Calculations on tetragonal SrRuRhAs₂ [I4̄m2] with HSE (remark: without LO-TO splitting) yield an ω_max(Γ) of 278 1/cm.
With r²SCAN, we obtain for orthorhombic La₂O₃ [Pbcn] a lowest zone-centre optic mode frequency (negative when imaginary) of 63.22 1/cm, an ε∞ (isotropic average) of 4.289 and a directionally averaged long-wavelength refractive index of 2.071. When La2O3 (P-3m1) is measured, the electronic permittivity is 4 (refractive index squared). When La2O3 (phase not stated) is measured, the refractive index is 1.88 (at 525 nm, approximate, for 500-550 nm).
With SCAN+rVV10, we obtain for ScAuO3 [Cmmm] a volume of 12.7 Å^3/atom.
With r²SCAN, we obtain for In2Ga2P3As [R3m] a formation energy of -0.39 eV/atom.
With r²SCAN, we obtain for rhombohedral NaYS₂ [R3̄m] a static k value of 12.2.
Calculations on cubic TiRhCuSn [F4̄3m] with HSE (remark: doubtful: it includes the strain energy of another functional's geometry) yield a formation energy of -0.61 eV/atom.
With PET-MAD-S 1.6 (machine-learned potential), we obtain for hexagonal SrPdSi [P6₃/mmc] a volume of 23.6 Å^3/atom.
Calculations on rhombohedral Ba₂NF [R3̄m] (under 4 GPa) with GGA-PBEsol (remark: doubtful) yield an ε∞ (isotropic average) of 5.598 and a directionally averaged long-wavelength refractive index of 2.366.
Calculations on tetragonal BaO [P4₂/mnm] with WC (remark: without LO-TO splitting) yield an ω_max(Γ) of 377 1/cm. Experimentally, BaO (Fm-3m) has a highest zone-centre phonon of 146 cm⁻¹ (infrared TO mode).
Calculations on rhombohedral SnGe₃Si₂N₈ [R3m] with LDA yield a computed band gap of 1.89 eV.
Calculations on Sc3GaO6 [Cmc21] (at 12 GPa) with GGA-PBEsol yield a volume of 10.2 Å^3/atom.
With rev-vdW-DF2, we obtain for rhombohedral Pt₃Te₄Se₂ [R3] an electronic density of states near the Fermi level (within about 0.4 eV) of 0.380 states/eV per atom, an energy relative to the composition-weighted average of PtSe₂ and PtTe₂ in their P3̄m1 forms of 11.47 meV per atom, a GH of 31.22 GPa, an E_Hill of 78.35 GPa, a highest zone-center phonon frequency of the computed cell of 182.8 1/cm and an isotropic Poisson ratio (VRH) of 0.255.
With rVV10, we obtain for monoclinic NbWO₄ [P2/m] a volume of 12.4 Å^3/atom.
With r²SCAN+D3(BJ), we obtain for orthorhombic TiNBr [Pmmn] (at the lattice parameters of HfNBr) a mean NN distance of 2.244 Å and an average distance from the Ti site to its 4 nearest neighbors of 2.058 Å.
With HSEsol, we obtain for orthorhombic Ba₂MnO₃ [Immm] (at the lattice parameters of Sr₂MnO₃) a computed band gap of 0.00 eV.
With optB88-vdW, we obtain for tetragonal BaIn₄GeSi₂ [P4/mmm] an electronic density of states near the Fermi level (within about 0.2 eV) of 0.455 states/eV per atom.
With GGA-PBEsol, we obtain for NiAs-type SnCu [P6₃/mmc] (+4.5% shear deformation between [0001] and [112̄0]) an electronic density of states near the Fermi level (within about 0.2 eV) of 0.334 states/eV per atom, a Fermi velocity averaged over the Fermi surface of 11.33 10⁵ m/s, an energy relative to the unstrained structure of 6.262 meV per atom and a tangential stress of 2.467 GPa.
With vdW-DF2, we obtain for Zn4SnSb [P4/mmm] a volume of 26.1 Å^3/atom.
With GGA-PBEsol, we obtain for PbSnSSe [R-3m] (-3% biaxial strain in the (0001) plane, other dimensions held) a lowest zone-centre optic mode frequency (negative when imaginary) of 46.05 1/cm.
With HSE, we obtain for rhombohedral LaCuGa₂ [R3̄m] (remark: without LO-TO splitting) an ω_max(Γ) of 202 1/cm.
With r²SCAN, we obtain for BaMgCu2P2 [P-3m1] (+0.5% biaxial strain in the (11-20) plane) (remark: without LO-TO splitting) an ω_max(Γ) of 270 1/cm.
With HSE, we obtain for rhombohedral YNiAuZn [R3m] ((0001) in-plane biaxial strain of +2.25%) (remark: without LO-TO splitting) an ω_max(Γ) of 183 1/cm.
Calculations on triclinic RbScGeBr₅Cl [P1] with GGA-PBEsol yield a B0 of 13 GPa.
Calculations on rhombohedral In₃Ga₂P₃Sb₂ [R3m] (uniaxial [11̄00] strain of +1%) with GGA-PBEsol yield a computed band gap of 0.00 eV.
With r²SCAN0, we obtain for tetragonal Ca₂HgP₂ [I4/mmm] (at the lattice parameters of Sr₂HgP₂) a computed band gap of 1.84 eV.
With HSE, we obtain for Heusler NbCo₂Al (remark: without LO-TO splitting) an ω_max(Γ) of 315 1/cm.
Calculations on SrSi2 [P-3m1] with HSE (remark: doubtful: it includes the strain energy of another functional's geometry) yield an energy per atom referenced to the I41/amd structure of -30.29 meV per atom.
Calculations on tetragonal ScInAl₂N₄ [P4̄m2] with SCAN yield an effective mass of electrons of 0.29 m_0.
Calculations on orthorhombic Ca₂PtP [Amm2] with PET-OMat-S (machine-learned potential) yield a formation energy of -0.99 eV/atom.
Calculations on rhombohedral CsYTe₂ [R3m] with optB88-vdW yield an effective mass of electrons of 0.53 m_0.
Calculations on β1-Cu₃Al [Fm3̄m] (uniaxial [001] strain of +2%, laterally clamped) with EAM (force field) (remark: without LO-TO splitting) yield an ω_max(Γ) of 256 1/cm.
With GGA-PBEsol, we obtain for monoclinic SrSi₄O₉ [C2] a static k value of 9.4.